DFT results

Within hybrid DFT (HSE06), AcNbO4 (I41/a) is found to have an atomic volume of 15.2 Å^3/atom.
LiScS2 (R-3m) (ion: Li, by: vacancy, directions: 1) was studied in r2SCAN (on a learned potential's structures, which DFT didn't relax again where its forces were small, with any size correction from that potential's own relaxations), where its V_Li hopping barrier E_mig for the easiest percolating pathway equals 0.60 eV.
Within DFT-PBE, YIr4B4 (P42/n) is found to have a density of 12.90 g cm⁻³, an energy relative to competing phases of -45 meV atom⁻¹, a cohesive energy per atom of 7.06 eV atom⁻¹ and a total density of states (TDOS) at EF of 0.27 per eV per atom.
Na2SrCo(PO4)2 (P21/c) was studied in DFT (r2SCAN), where its density equals 3.91 g cm⁻³, its energy relative to competing phases equals -8 meV atom⁻¹ and its cohesive energy per atom equals 5.22 eV atom⁻¹.
CuFeO(AsO4) (C2/c) was studied in DFT (r2SCAN), where its maximum local magnetic moment equals 3.89 μB, its saturation magnetization equals 0.00 T and its magnetic energy difference ΔE = E_other − EFM (lowest-energy other order) equals -73 meV per magnetic atom.
TiOF (titanium(III) oxyfluoride) (Pmn21) was studied in r2SCAN+U, where its atomic volume equals 11.7 Å^3/atom.
Within DFT-PBE, ReIr (Pmma) is found to have a bulk elastic modulus of 374 GPa.
Within r2SCAN+U+rVV10, MnPoBr6 (Fdd2) (remark: the magnetic order is undecided) is found to have a maximum local magnetic moment of 4.56 μB, a saturation magnetization of 0.00 T and a magnetic energy difference ΔE = E_other − EFM (lowest-energy other order) of 0.0 meV per magnetic atom.
ScWOs2B2 (P-62m) was studied in DFT (r2SCAN), where its density equals 14.41 g cm⁻³, its energy relative to competing phases equals -77 meV atom⁻¹, its cohesive energy per atom equals 7.35 eV atom⁻¹ and its total density of states (TDOS) at EF equals 0.25 per eV per atom.
CsFe2O3F (P6322) was studied in DFT (r2SCAN), where its calculated Eg (direct) equals 2.48 eV.
V2IrSi (Ama2) was studied in DFT (r2SCAN), where its maximum local magnetic moment equals 0.50 μB, its saturation magnetization equals 0.00 T, its magnitude of the spin polarization at the Fermi level equals 0.0 % and its magnetic energy difference ΔE = E_other − EFM (lowest-energy other order) equals -6 meV per magnetic atom.
PuNi3-type YNi3 was studied in DFT-PBE, where its maximum local magnetic moment equals 0.15 μB, its saturation magnetization equals 0.07 T, its magnitude of the spin polarization at the Fermi level equals 34 % and its magnetic energy difference ΔE = E_other − EFM (lowest-energy other order) equals 1 meV per magnetic atom. In experiments on it, the ordered moment is 0.073 μB (for Ni, neutron diffraction) and the saturation moment per atom is 0.03 μB (magnetic measurement).
Within DFT (r2SCAN), ordered Cs2CdBr1.5Cl2.5 (Pm) is found to have a density of 3.57 g cm⁻³, an energy relative to competing phases of 36 meV atom⁻¹ and a cohesive energy per atom of 2.91 eV atom⁻¹.
Within DFT (r2SCAN), Co2B2O5 (cobalt pyroborate) (C2) is found to have a calculated Eg (direct) of 2.11 eV.
Within r2SCAN+rVV10, CaPb3Se4 (Pm-3m) is found to have an atomic volume of 28.3 Å^3/atom.
S3Cl (C2/m) was studied in r2SCAN+D4, where its formation energy equals -0.01 eV atom⁻¹.
Co2FeO3F (Ima2) was studied in r2SCAN+U+rVV10, where its maximum local magnetic moment equals 3.90 μB, its saturation magnetization equals 0.76 T and its magnetic energy difference ΔE = E_other − EFM (lowest-energy other order) equals -69 meV per magnetic atom.
TiAsTe (Immm) was studied in DFT (r2SCAN), where its bulk elastic modulus equals 87 GPa.
spinel MgV2O4 was studied in r2SCAN+rVV10, where its atomic volume equals 10.4 Å^3/atom. Experimentally, it has a volume of 10.66 Å³/atom (diffraction).
Within DFT (r2SCAN), Pd2Au7In3 (P4/mmm) is found to have a bulk elastic modulus of 135 GPa.
Within r2SCAN+U, Co(ClO2)(ClO4)Cl (P-1) is found to have a density of 2.65 g cm⁻³ and an energy relative to competing phases of 52 meV atom⁻¹.
Within DFT (r2SCAN), Rb2TaSbO6 (C2/m) is found to have a density of 5.69 g cm⁻³, an energy relative to competing phases of 1 meV atom⁻¹ and a cohesive energy per atom of 5.20 eV atom⁻¹.
Mg2GaB2 (R-3m) was studied in DFT (r2SCAN), where its density equals 3.51 g cm⁻³, its energy relative to competing phases equals 35 meV atom⁻¹, its cohesive energy per atom equals 3.87 eV atom⁻¹ and its total density of states (TDOS) at EF equals 0.25 per eV per atom.
CoMnF4 (P2/m) was studied in r2SCAN+U, where its formation energy equals -2.61 eV atom⁻¹.